## AlGa2YN4 [Pm]
LDA results
density: 5.251 g/cc
⟨dNN⟩: 1.927 Å
unit-cell edge length a: 5.212 Å
b lattice parameter: 3.277 Å
cell parameter along the c axis: 5.763 Å
β angle of the conventional unit cell: 90.20 °

## Zn2CdMg3O6 [P3m1]
r2SCAN results
density: 4.555 g/cc
⟨dNN⟩: 1.980 Å
unit-cell edge length a: 3.275 Å
cell parameter along the c axis: 16.18 Å
average O-site bond length (4 nearest neighbors): 2.015 Å

## WAl3 [I4/mmm]
PBE results
density: 7.200 g/cc
⟨dNN⟩: 2.717 Å
unit-cell edge length a: 3.842 Å
cell parameter along the c axis: 8.273 Å
average W-site bond length (12 nearest neighbors): 2.788 Å

## In4Te3 [R-3m]
PBE+D3(BJ) results
density: 6.671 g/cc
⟨dNN⟩: 3.067 Å
unit-cell edge length a: 4.329 Å
cell parameter along the c axis: 38.75 Å
first-shell ⟨d⟩ at the In site: 3.099 Å

## face-centered cubic Ta
PBE results
density: 16.00 g/cc
⟨dNN⟩: 2.984 Å
unit-cell edge length a: 4.220 Å
average Ta-site bond length (12 nearest neighbors): 2.984 Å
expt.: Ta (Im-3m): density = 16.6 g/cm³ (bulk)

## Al8Te2Se5S [P3m1]
PBE+D3(BJ) results
density: 3.643 g/cc
⟨dNN⟩: 2.489 Å
unit-cell edge length a: 3.795 Å
cell parameter along the c axis: 32.83 Å
average Al-site bond length (4 nearest neighbors): 2.512 Å

## MoHfN2 [P-6m2]
PBEsol results
density: 11.86 g/cc
⟨dNN⟩: 2.180 Å
unit-cell edge length a: 2.979 Å
cell parameter along the c axis: 5.509 Å
average Mo-site bond length (6 nearest neighbors): 2.157 Å

## PtZnSe2 [P-3m1]
PBE results
density: 8.802 g/cc
⟨dNN⟩: 2.664 Å
unit-cell edge length a: 4.143 Å
cell parameter along the c axis: 5.311 Å
average Zn-site bond length (8 nearest neighbors): 2.766 Å

## CuZr2 [I4/mcm]
PBEsol results
density: 7.438 g/cc
⟨dNN⟩: 2.689 Å
unit-cell edge length a: 6.672 Å
cell parameter along the c axis: 4.935 Å
average Cu-site bond length (10 nearest neighbors): 2.734 Å

## antifluorite Rb2Te [Fm-3m]
PBEsol results
density: 3.309 g/cc
⟨dNN⟩: 3.651 Å
unit-cell edge length a: 8.431 Å
average Te-site bond length (8 nearest neighbors): 3.651 Å
expt.: a = 8.49 Å (powder); Rb2Te (phase not stated): density = 3.62 g/cm³ (pycnometric)

## SnSSe [R3m]
PBE+D3(BJ) results
density: 5.647 g/cc
⟨dNN⟩: 2.706 Å
unit-cell edge length a: 3.721 Å
cell parameter along the c axis: 16.91 Å
average Sn-site bond length (6 nearest neighbors): 2.722 Å

## TaVCSi [R3m]
PBE results
density: 8.677 g/cc
⟨dNN⟩: 2.230 Å
unit-cell edge length a: 3.042 Å
cell parameter along the c axis: 19.48 Å
average V-site bond length (3 nearest neighbors): 2.033 Å

## Re2CuAl [Pmmm]
PBEsol results
density: 13.88 g/cc
⟨dNN⟩: 2.508 Å
unit-cell edge length a: 2.686 Å
b lattice parameter: 4.048 Å
cell parameter along the c axis: 5.095 Å
average Re-site bond length (12 nearest neighbors): 2.701 Å

## ZrWS3Te [P-6m2]
PBE+D3(BJ) results
density: 6.774 g/cc
⟨dNN⟩: 2.581 Å
unit-cell edge length a: 3.309 Å
cell parameter along the c axis: 25.79 Å
average Zr-site bond length (6 nearest neighbors): 2.719 Å

## Al2NAs [Cm]
r2SCAN results
density: 3.772 g/cc
⟨dNN⟩: 2.076 Å
unit-cell edge length a: 13.21 Å
b lattice parameter: 3.534 Å
cell parameter along the c axis: 8.386 Å
β angle of the conventional unit cell: 105.4 °

## zinc-blende GaP [F-43m], -1.2% biaxial strain in the (001) plane
PBE results
density: 4.069 g/cc
⟨dNN⟩: 2.372 Å
shortest P nearest-neighbour distance: 2.372 Å
longest P bond length in the first coordination shell: 2.372 Å
out-of-plane strain normal to (001): 1.000 %
expt.: unstrained GaP (zinc blende, F-43m): density = 4.138 g/cm³

## CoRu [R-3m]
r2SCAN results
density: 10.66 g/cc
⟨dNN⟩: 2.585 Å
unit-cell edge length a: 2.619 Å
cell parameter along the c axis: 12.58 Å
average Ru-site bond length (12 nearest neighbors): 2.602 Å

## Cr [I-43m]
PBE results
density: 7.269 g/cc
⟨dNN⟩: 2.373 Å
unit-cell edge length a: 8.832 Å
first-shell ⟨d⟩ at the Cr site: 2.615 Å
expt.: density = 7.507 g/cm³ (γ, α-Mn type, 293 K, X-ray density), a = 8.735 Å (α-Mn type, 298 K, electrodeposited, X-ray diffraction)

## Pt9Al2Ge [P-3m1]
PBEsol results
density: 17.77 g/cc
⟨dNN⟩: 2.731 Å
unit-cell edge length a: 5.492 Å
cell parameter along the c axis: 6.733 Å
average Pt-site bond length (12 nearest neighbors): 2.747 Å

## B2 PdZn
PBE results
density: 9.855 g/cc
⟨dNN⟩: 2.659 Å
unit-cell edge length a: 3.070 Å
average Zn-site bond length (8 nearest neighbors): 2.659 Å

## CaTaO3 [Pm-3m], -1.5% uniaxial strain along [110]
PBEsol results
density: 7.067 g/cc
⟨dNN⟩: 2.149 Å
shortest Ca nearest-neighbour distance: 2.777 Å
longest Ca bond length in the first coordination shell: 2.854 Å
mean strain normal to the load axis: 0.646 %

## LiAlI4 [P21/m]
PBE+D3(BJ) results
density: 4.079 g/cc
⟨dNN⟩: 2.574 Å

## 1T-TiTe2
PBEsol results
density: 6.606 g/cc
⟨dNN⟩: 2.744 Å
unit-cell edge length a: 3.696 Å
cell parameter along the c axis: 6.440 Å
average Ti-site bond length (6 nearest neighbors): 2.744 Å
expt.: density = 6.28 g/cm³, a = 3.782 Å (CdI2 type, X-ray diffraction)

## R8 Si
PBE results
density: 2.559 g/cc
⟨dNN⟩: 2.365 Å
unit-cell edge length a: 9.447 Å
cell parameter along the c axis: 5.659 Å
shortest interatomic distance involving Si: 2.360 Å
expt.: Si (diamond, Fd-3m): density = 2328 kg/m³ (298 K)

## Ti2CaBaO6 [P4/mmm], 33% unlike-species pairs, P4/mmm ordering
PBEsol results
density: 5.105 g/cc
⟨dNN⟩: 2.100 Å

## YScAlN3 [P3m1]
r2SCAN results
density: 4.915 g/cc
⟨dNN⟩: 2.221 Å
unit-cell edge length a: 3.194 Å
cell parameter along the c axis: 7.759 Å
average Al-site bond length (6 nearest neighbors): 2.155 Å

## BAl4As3Sb2 [R3m]
PBEsol results
density: 4.133 g/cc
⟨dNN⟩: 2.412 Å
unit-cell edge length a: 4.039 Å
cell parameter along the c axis: 50.08 Å
average B-site bond length (4 nearest neighbors): 2.326 Å

## Li2Cl3 [R-3c]
PBEsol results
density: 2.160 g/cc
⟨dNN⟩: 2.423 Å
unit-cell edge length a: 6.424 Å
cell parameter along the c axis: 15.52 Å
average Cl-site bond length (4 nearest neighbors): 2.496 Å

## VCdO2Se [P4/mmm]
PBEsol results
density: 6.273 g/cc
⟨dNN⟩: 2.168 Å
unit-cell edge length a: 3.727 Å
cell parameter along the c axis: 5.228 Å
average V-site bond length (4 nearest neighbors): 1.864 Å

## Ta3PbS6 [P63/mcm]
LDA results
density: 7.584 g/cc
⟨dNN⟩: 2.483 Å
unit-cell edge length a: 5.699 Å
cell parameter along the c axis: 14.67 Å
average Pb-site bond length (6 nearest neighbors): 2.866 Å
expt.: c = 14.84 Å (single crystal, single-crystal XRD of)

## NbHfPb2O6 [P4/mmm]
PBE results
density: 9.286 g/cc
⟨dNN⟩: 2.219 Å
unit-cell edge length a: 4.116 Å
cell parameter along the c axis: 8.251 Å
average Nb-site bond length (6 nearest neighbors): 2.048 Å

## K4NaCl5 [I4/mmm], at 4 GPa
PBE results
density: 2.266 g/cc
⟨dNN⟩: 2.892 Å
shortest interatomic distance involving Na: 2.765 Å